Simulation summary

NbMo3Co4Si4 (C2), spin-paired calculation | DFT (r2SCAN) | volume 12 Å³ per atom
Al17P18H3 (R3m) | DFT (r2SCAN) | volume 20 Å³ per atom
CsZr9N12 (C2/m) | r2SCAN+rVV10 | volume 16 Å³ per atom
TaW3 (Pm-3n) | DFT (r2SCAN) | volume 17 Å³ per atom
WIr6 (P63/m) | DFT (r2SCAN) | volume 14 Å³ per atom
CsNb3Sb5 (P6/mmm) | r2SCAN+rVV10 | volume 29 Å³ per atom
Bi4AuTe3 (R-3m) | r2SCAN+rVV10 | volume 32 Å³ per atom
Cs2Rb3Sr2Ta2O8F3 (C2) | DFT (r2SCAN) | volume 24 Å³ per atom
strontium iodide (P42/mnm) | hybrid DFT (HSE06) | volume 50 Å³ per atom [lab value: SrI2 (Pbca): volume 41.18 Å³/atom (diffraction)]
Ag15MgCd8AlGe7Se32 (P1) | HSEsol | volume 26 Å³ per atom
Ag2PbMgS4 (I-4) | r2SCAN+rVV10 | volume 24 Å³ per atom
ZrNb2C2 (Fddd) | DFT (r2SCAN) | volume 14 Å³ per atom